According to PBE, cubic Ba1 Nd1 O6 V2 (space group Fm-3m) has a bulk modulus of 174 GPa.
According to an optimally tuned hybrid (PBE-based), tetragonal Cs2 Mg1 Si1 Te4 (space group I-42m) has a tuned share of exact exchange at short range of 38.3 % and a spread of the Wannier function that it's tuned on of 3.22 Å².
According to PBE, orthorhombic Be1 Cl4 Li1 Rb1 (space group I222) has a density of 2.04 g/cm³, an energy above competing phases of -6 meV/atom and a cohesive energy of 3.47 eV/atom.
At the r2SCAN+U level, cubic Ba1 Mo1 O3 (space group Fm-3m) shows a largest atomic moment of 1.63 μB, a magnetisation of 0.17 T and a lead of parallel spins over the best other order of 16 meV per magnetic atom.
At the r2SCAN+U level, monoclinic Co3 O5 Ti1 (space group C2) shows a calculated band gap of 2.0 eV.
At the r2SCAN level, orthorhombic Er7 Ir2 Po2 (space group Imm2) shows an energy of formation of -0.9 eV per atom.
As measured, B1 W1 (I41/amd) has a volume of 10.27 Å³/atom (diffraction). According to PBE, cubic B1 W1 (space group Fm-3m) has a volume of 11 Å³ per atom.
According to r2SCANh, double perovskite Ba$_{2}$InTaO$_{6}$ has a volume of 14 Å³ per atom.